r2SCAN meta-GGA gives tetragonal AsBSi2 (I-42d) a magnetic moment of 0.00 μB/atom. r²SCAN+rVV10 predicts that orthorhombic BiLiSr (Pnma) (remark: without LO-TO splitting) has a top zone-centre optical mode of 326 cm⁻¹. DD-RSH-CAM with spin-orbit coupling gives orthorhombic SnSr4Te5 (Imm2) a theoretical energy gap of 1.31 eV. r2SCAN meta-GGA gives SrRu2Ge2 (I4/mmm) a spectral bandwidth of optical hyperbolicity of 0.00 eV, a C* value in CIELAB colour space of 2, a color coordinate L* of 70, a red–green coordinate a* of -2, a CIELAB yellow-blue coordinate b* of 1 and a lowest principal plasma energy of 2.70 eV. As measured, Na2BeF4 (Pnma) has a density of 2.47 g/cm³. r²SCAN+rVV10 predicts that gamma-sodium tetrafluoroberyllate (Pnma) has a mass density of 2.58 g/cc, a decomposition energy (negative if stable) of -25 meV per atom and an E_coh of 4.66 eV/atom. an independent-particle absorption spectrum (r²SCAN+rVV10, shifted to HSE06's gap) gives triclinic BrClPdS (P-1) a photovoltaic efficiency limit for an absorber thickness of 50 nm of 7.9 %, a birefringence at 589 nm of 0.662, a refractive index n (λ = 589 nm) of 2.85 and a theoretical absorption onset relative to the band gap of 0.16 eV. r2SCAN meta-GGA gives rhombohedral Cs2Nb3O12Re (R3) a magnetic moment of 0.00 μB/atom. phonons alone in PBEsol, at 300 K gives KCuP (P-6m2) an electron mean free path at 300 K of 4.6 nm. In the lab, CdP2 (P43212) shows a band gap of 2.02 eV (single crystal, 293 K). HSE06 hybrid DFT gives alpha-cadmium diphosphide a theoretical minimum vertical gap between the valence and conduction bands of 2.46 eV. r2SCAN meta-GGA predicts that monoclinic BBaNdO4 (Pm) has a static dielectric constant ε_0 of 22.0. derived from HSE06 and from r²SCAN's bands fitted to HSE06's (with spin-orbit coupling) predicts that orthorhombic BN2P (Pmn21) (temperature: 300, bands: hse06, carriers: holes, doping: 19) has a theoretical energy gap including spin-orbit interaction of 2.47 eV. r²SCAN+rVV10 gives KTl4Se2I (I4/mcm) a formation enthalpy of -0.72 eV/atom. HSE06 hybrid DFT gives tetragonal AgBaFTe (P4/nmm) a theoretical energy gap of 2.52 eV. HSE06 hybrid DFT predicts that monoclinic S2SeZr (Pm) has a theoretical energy gap of 1.32 eV. r2SCAN meta-GGA predicts that Na2LiSb (P63/mmc) has a formation enthalpy of -0.64 eV/atom. HSE06 hybrid DFT predicts that tetragonal Cs3FH2 (P4/mmm) has a theoretical energy gap of 4.21 eV. PET-OMAD, quasi-harmonic to first order (on a structure that the potential relaxed and DFT didn't) gives 2H-LiNbS2 (P63/mmc) an orientationally averaged coefficient of linear thermal expansion α at 300 K from a machine-learned interatomic potential of 13.5 ppm/K, a Grüneisen γ (300 K, ML potential) of 1.33, an α_a(300 K) from a machine-learned interatomic potential of 7.7 ppm/K, a coefficient of thermal expansion in the b direction at 300 K calculated with a machine learning interatomic potential of 7.7 ppm/K and an α_c (300 K, MLIP) of 25.1 ppm/K. GGA-PBEsol predicts that Rb2LiAlF6 (Fm-3m) has a high-frequency dielectric constant of 2.22, a lowest zone-centre optical mode frequency of 110 cm⁻¹, a maximum phonon frequency ω_max at Γ (with NAC) of 604 cm⁻¹ and a mean infrared-active phonon frequency of 151 cm⁻¹. r2SCAN meta-GGA gives monoclinic Dy2O2(SO4) (dysprosium oxysulfate) (C2/c) a volume per atom of 11.7 A^3/atom. r²SCAN+rVV10 gives GeBrCl (Pnma) a volume per atom of 27.1 A^3/atom. the Bethe-Salpeter equation (on r²SCAN's bands) gives tetragonal AsBi2NbO8 (I-4) a BSE binding energy of the lowest singlet exciton of 0.480 eV, an E(first bright exciton) − E(S_1) of 20 meV, a total oscillator strength f_tot of the first bright exciton of 1.76 per nm³, a first bright exciton's oscillator strength in its most strongly absorbed polarisation of 5.3 per nm³ and a ΔE_ST of 168.9 meV. r2SCAN meta-GGA gives K2HfS2F2 (C2/m) a volume per atom of 21.3 A^3/atom. GGA-PBEsol predicts that rhombohedral HfN2Sc (R-3m) has a logarithmic average phonon frequency ω_log of 38.7 meV, a clean-limit London penetration depth of 35 nm, a ξ_clean of 1136 nm and a λ × mean-squared phonon energy of 952 meV². PBEsol, from the optical spectrum predicts that tetragonal CaSb2Sn (P4/mmm) (wavelength: 633, thickness: 10) has a plasma frequency of the conduction electrons of 5.06 eV. r2SCAN meta-GGA predicts that monoclinic O8SnZr3 (P2) has a magnetic moment of 0.00 μB/atom. r2SCAN meta-GGA gives tetragonal CuF4Li (I4/mcm) a mass density of 3.88 g/cc, a decomposition energy (negative if stable) of 91 meV per atom and an E_coh of 3.60 eV/atom. r2SCAN meta-GGA gives tetragonal F4MgTl2 (I4/mmm) a formation enthalpy of -2.74 eV/atom. r²SCAN+rVV10 gives orthorhombic Cl15K6Rb4Tl5 (Immm) a volume per atom of 32.2 A^3/atom. r2SCAN meta-GGA gives tetragonal KLiS2Zn (I-4m2) an ε_∞ (r2SCAN) of 4.09. r2SCAN meta-GGA gives hexagonal BaCdPd (P63/mmc) a mass density of 6.72 g/cc, a decomposition energy (negative if stable) of 22 meV per atom, an E_coh of 2.94 eV/atom and a total DOS at the Fermi energy of 0.41 per eV per atom. r²SCAN+rVV10, from the optical spectrum predicts that hexagonal Au2Ca (P6/mmm) has a plasma frequency of the conduction electrons of 6.02 eV. r2SCAN meta-GGA predicts that monoclinic HgMoO6Sr2 (C2/m) has a volume per atom of 14.1 A^3/atom.